Computed values

| Formula | Symmetry | System | Functional | Remark | Result | measured |
|---|---|---|---|---|---|---|
| yttrium iron oxide (Y$_3$Fe$_5$O$_{12}$) | Ia$\bar{3}$d | - | r2SCANh | - | Debye temperature θ$_D$ 570 K | Debye temperature 472 K (garnet, powder, Fe at tetrahedral 24d site, from recoil-free fraction, Mössbauer absorption area) |
| strontium iron arsenide (SrFe$_2$As$_2$) | I4/mmm | - | r2SCAN | - | average volume per atom 20.0 Å³ per atom | volume 19.04 Å³/atom (diffraction) |
| ilmenite FeTiO3 | R-3 | - | r2SCAN+rVV10 | - | site-resolved spin magnetic moment of Fe 3.50 Bohr magnetons | ordered moment 4 μB (for Fe, approximate, neutron diffraction) |
| xenotime HoPO$_4$ | - | - | r2SCAN | the highest polar mode's | TO phonon frequency at Γ 1058 cm^-1 | - |
| AsSeI | P2$_1$/c | - | LAK | - | calculated minimum direct band gap 2.14 eV | - |
| hcp Ho | - | - | revTPSS | - | B$_0$ 44 GPa | bulk modulus 40 GPa (293 K, adiabatic) |
| calcite (CaCO$_3$) | - | - | r2SCAN+D3, Reuss's bound, as under hydrostatic pressure | - | B$_0$ 81 GPa | bulk modulus 71 GPa (calcite) |
| B2 RuHf | Pm$\bar{3}$m | - | PET-OMATPES (a learned potential that was trained on r2SCAN), at its own relaxed structure and not DFT's | - | average volume per atom 16.8 Å³ per atom | volume 16.77 Å³/atom (diffraction) |
| HfGeO$_4$ | I4$_1$/a | - | PBE+D3 | - | calculated minimum direct band gap 4.21 eV | - |
| CdI2-type ZrSe$_2$ | - | - | revPBE | it relaxed far from the starting structure | unit-cell parameter a 3.828 angstrom; lattice parameter c 9.027 angstrom | a = 3.77, c = 6.16 Å (1T) |
| tremolite Ca$_2$Mg$_5$Si$_8$O$_{24}$H$_2$ | - | - | r2SCAN+D3 | - | formation energy -3.03 eV atom⁻¹ | formation enthalpy -12303 kJ/mol (tremolite, 298.15 K) |
| inverse spinel Fe$_2$NiO$_4$ | Imma | - | PBEsol | - | magnetic moment 0.27 μB/atom | Fe2NiO4 (inverse spinel, Fd-3m): saturation moment per atom 0.329 μB (extrapolated to 0 K) |
| PrH2 | Fm-3m | - | MS2 | - | average volume per atom 14.0 Å³ per atom | volume 13.80 Å³/atom (diffraction) |
| europium iridium germanide (EuIrGe$_3$) | I4mm | - | PBEsol | - | B$_0$ 105 GPa | bulk modulus 101.4 GPa (powder, synchrotron XRD in neon) |
| galena (PbS) | Fm$\bar{3}$m | geometry optimized at the r²SCAN+rVV10 level | QSGW with the vertex | - | calculated minimum direct band gap 0.98 eV | smallest direct gap 0.41 eV (rocksalt, 300 K) |
| CaGeO$_3$ perovskite | Pnma | - | RPBE | - | calculated minimum direct band gap 1.94 eV | - |
| FeBaSi$_4$O$_{10}$ | P4/ncc | - | r2SCAN+D4 | - | formation energy -2.92 eV atom⁻¹ | - |
| tetragonal TlS | I4/mcm | on the r2SCAN+rVV10 structure | G0W0@HSE06 | - | calculated E$_g$ 1.51 eV | band gap 0.96 eV (single crystal, thermal gap from intrinsic conductivity normal to the cleavage plane) |
| phase II CsNO$_3$ | - | - | r2SCAN+D3 | - | unit-cell parameter a 10.806 angstrom; lattice parameter c 7.656 angstrom | a = 10.902, c = 7.74 Å (diffraction) |
| tephroite (Mn$_2$SiO$_4$) | - | - | rev-vdW-DF2 | - | site-resolved spin magnetic moment of Mn 4.11 Bohr magnetons | ordered moment 4.33 μB (tephroite, single crystal, for Mn, 20 K, M2 site, antiferromagnetic component, in applied magnetic field, polarized neutron diffraction) |
| LiNiPO4 | Pnma | - | PBE+D3 | D3 may have made this false; the highest of several in any direction | zone-center LO phonon frequency 1122 cm^-1 | - |
| α-CaSiN$_2$ | - | - | B3LYP | - | calculated E$_g$ 5.11 eV | optical gap 4.5 eV (at an unstated temperature, by diffuse reflectance) |
| Hg$_3$AsS$_4$Br | P6$_3$mc | - | revTPSS | - | unit-cell parameter a 7.487 angstrom; lattice parameter c 9.603 angstrom | a = 7.437, c = 9.347 Å (single crystal, 293 K, single-crystal X-ray diffraction) |
| tetragonal TiBaO$_3$ | P4mm | - | r2SCAN | - | lattice parameter c 4.114 angstrom | a = 3.996, c = 4.029 Å (powder XRD) |